Computed values

HSE06 run on aluminum tantalate (AlTaO4) (space group C2/c) (remark: doubtful) finished: calculated band gap = 5.34 eV
r2SCAN run on SrPbFeNbO6 (space group F-43m) (remark: not the ground state) finished: cell length a = 7.977 Å, ρ = 7.060 g cm⁻³, average nearest-neighbor distance = 2.151 Å
PET-OMat-S (machine-learned potential) run on Sc2Ru3Sn (space group P-3m1) finished: formation energy = -0.48 eV per atom
rMS-RPBEl run on Cs2N3I (space group P4/mbm) finished: formation energy = -0.53 eV per atom
r2SCAN run on AgBC4P3N (space group R3m) (remark: doubtful: the cell and its end members may not have kept one structure) finished: ΔE_mix vs. P-43m AgBC4N4 and P-43m AgBC4P4 = -23.07 meV per atom
PBEsol+SOC run on β-tin, -1.2% equibiaxial strain in (100) finished: density of states within about 0.2 eV of the Fermi energy = 0.477 states/eV per atom, average vF = 12.45 10⁵ m/s
r2SCAN run on BeCdZnTe2Se (space group C2) (remark: without LO-TO splitting) finished: highest-frequency Γ mode without LO–TO splitting = 460 1/cm
r²SCAN+D3(BJ) run on InGa2Al3Se3S3 (space group P31m) finished: effective mass of electrons = 0.54 m_e
r²SCAN+D4 run on cesium hexafluorobromate (CsBrF6) (space group R-3m), +0.75% equibiaxial strain in (11-20) finished: V/N = 18.6 A^3/atom; vs measured: unstrained CsBrF6 (R-3): volume = 17.48 Å³/atom (diffraction)
HSE06 run on ZrC (space group P6/mmm) finished: lowest q = 0 optical phonon frequency ν_opt (minus sign if imaginary) = 147.9 1/cm
rVV10 run on CuBrCl (space group P21/m) finished: density of states within about 0.2 eV of the Fermi energy = 0.712 states/eV per atom, degree of spin polarisation around EF = -0.77 %, VRH shear modulus G = 8.80 GPa, Young's modulus E in the Hill approximation = 23.21 GPa, isotropic Poisson ratio (VRH) = 0.319
PBEsol+SOC run on InGa (space group Fd-3m) (remark: doubtful) finished: average vF = 9.458 10⁵ m/s